DFT results

We ran PW91 on Ge3N4 (P31c) and found that its calculated bandgap is 2.3 eV.
We ran PBEsol on orthorhombic HfS8SiSnZr (Pmmm, orthorhombic) and found that its mass per unit volume is 4.381 g/cc, its mean distance to the closest neighbouring atom is 2.426 Å, its a-axis length is 3.579 Å, its lattice constant b is 8.404 Å, its unit-cell edge length c is 8.481 Å and its S-site bond distance averaged over the first neighbor shell is 2.520 Å.
When Y2O2Se (P-3m1) (+2% uniaxial strain along [0001]) is calculated with HSE06@PBE, the calculated bandgap is 3.0 eV.
We ran PET-OMAD-S (machine-learned potential) on orthorhombic AlCuSe4Si (Aem2, orthorhombic) and found that its formation energy from the elements is -0.4 eV atom⁻¹.
We ran PBE on rhombohedral Au4CdGeLa2 (R-3m, rhombohedral) (+2.4% equibiaxial strain in (10-10)) and found that its calculated bandgap is 0.0 eV.
We ran LDA on hexagonal Co6TaV (P-6m2, hexagonal) and found that its calculated bandgap is 0.0 eV.
We ran PBEsol on InBN2 (P3m1) and found that its electron effective mass m* is 0.18 m_e.
We ran SevenNet-l3i5 (machine-learned potential) on TaNb (Cmmm) and found that its compression modulus is 185 GPa.
When tetragonal Al2CaO6Zr (I-42m, tetragonal) (external pressure of 5 GPa) is calculated with rigid-ion Morse (force field), the V/N is 10 Å3/atom.
We ran PBE on trigonal CuGaO2 (P3m1, trigonal) (remark: without LO-TO splitting) and found that its top zone-centre optical mode is 546 cm-1. Experiment gives CuGaO2 (rhombohedral delafossite, R-3m) a highest zone-centre phonon of 729 cm⁻¹ (Raman spectroscopy).
When rhombohedral InSb3Se6 (R3m, rhombohedral) is calculated with HSEsol, the calculated min. direct gap is 0.262 eV.
We ran PBEsol on rock-salt CHf (Fm-3m, cubic) (remark: without LO-TO splitting) and found that its top zone-centre optical mode is 455 cm-1.